First-principles data

| Crystal | Symmetry | Case | Theory | Average volume per atom [A^3/atom] | lab value |
|---|---|---|---|---|---|
| MgCdSn2Bi4 | I-4 | - | SevenNet-l3i5 (machine-learned potential) | 39.8 | - |
| Tl2ICl | Amm2 | +0.5% biaxial strain in the (001) plane | rVV10 | 36.1 | - |
| TiNbO4 | I-4m2, no. 119 | - | r²SCAN | 12.4 | - |
| HfTaGaC | P-3m1, no. 164 | biaxially strained by -1% in the (11-20) plane | r²SCAN | 14.9 | - |
| AuIn2 | Fm-3m | - | HISS | 23.4 | volume = 22.91 Å³/atom (diffraction) |
| ZrAuGa | F-43m, no. 216 | +0.75% uniaxial deformation along [001] | r²SCAN | 20.5 | - |
| ordered Si0.5Ge0.5 | R-3m, no. 166 | biaxially strained by +3% in the (11-20) plane | Tersoff (force field) | 22.2 | - |
| CsK2Br3 | Immm, no. 71 | - | r²SCAN | 40.6 | - |
| β1-Cu3Al | - | biaxially strained by +2% in the (111) plane | LDA | 11.8 | - |
| ordered Mg0.8Cd0.2Se | R3m, no. 160 | - | PBEsol | 26.6 | - |
| BiSbSeTe2 | P2/m, no. 10 | -0.75% uniaxial deformation along [010] | LDA | 30.0 | - |
| Sc2SiTe | R-3m, no. 166 | - | HSE06 | 23.0 | - |
| β-PbO2 | P42/mnm, no. 136 | biaxially strained by -1.2% in the (100) plane | PET-OMAD-S (machine-learned potential) | 14.2 | unstrained PbO2 (P42/mnm): volume = 13.87 Å³/atom (diffraction) |
| alpha-CdSO4 | - | at 2 GPa | LDA | 11.3 | CdSO4 (Pmn21) at ambient pressure: volume = 12.12 Å³/atom (diffraction) |
| B3 MgTe | - | -2.4% uniaxial deformation along [001] | PET-OMat-S+D3(BJ) (machine-learned potential) | 32.9 | unstrained MgTe (P63mc): volume = 33.00 Å³/atom (diffraction) |
| karrooite (MgTi2O5) | Cmcm, no. 63 | - | LDA | 11.0 | volume = 11.37 Å³/atom (diffraction) |
| Ti3C2N | Immm | - | PET-OMAD-S (machine-learned potential) | 9.7 | - |
| Ta2W3N5 | P-6m2, no. 187 | - | r2SCAN+D3(BJ)-ATM | 10.4 | - |
| Ba2CuAuO4 | P4/mmm, no. 123 | biaxially strained by -1% in the (100) plane | SevenNet-0 (machine-learned potential) | 17.7 | - |
| ZrScRh10 | C2/m, no. 12 | -2.25% uniaxial deformation along [100] | PET-OMAD-S (machine-learned potential) | 14.2 | - |
| TlSe-type InTe | - | - | MS0 | 32.4 | InTe (Fm-3m): volume = 29.22 Å³/atom (diffraction) |
| ordered CsCaAs0.5Sb0.5 | P4mm, no. 99 | - | mBEEF | 41.4 | - |
| CuAgIn4Sn4 | Amm2, no. 38 | - | PET-OMAD-S (machine-learned potential) | 23.2 | - |
| Na3As-type Li3P | - | at 9 GPa | MACE-MPA-0 (machine-learned potential) | 12.5 | Li3P (P63/mmc) at ambient pressure: volume = 14.63 Å³/atom (167 K, diffraction) |
| CrIr3 | Pm-3m, no. 221 | - | r²SCAN | 13.8 | - |
| CdI2-type SiS2 | P-3m1 | +0.5% uniaxial strain along [11-20] | rVV10 | 18.7 | unstrained SiS2 (I-42d): volume = 21.34 Å³/atom (diffraction) |
| TaAlW2 | Fm-3m, no. 225 | - | LAK | 16.6 | - |
| LaCuAuAg | R3m, no. 160 | - | PBEsol | 20.9 | - |
| ScPdPtSn | F-43m | - | optB86b-vdW | 17.6 | - |
| NiAs-type NbS | P63/mmc, no. 194 | biaxially strained by +3% in the (10-10) plane | HISS | 15.7 | unstrained NbS (P63/mmc): volume = 15.42 Å³/atom (diffraction) |
| IrTaO4 | I41md, no. 109 | - | SevenNet-l3i5 (machine-learned potential) | 11.7 | - |
| ordered Cd0.5Hg0.25Zn0.25Se | I-4, no. 82 | - | HSE06 | 27.6 | - |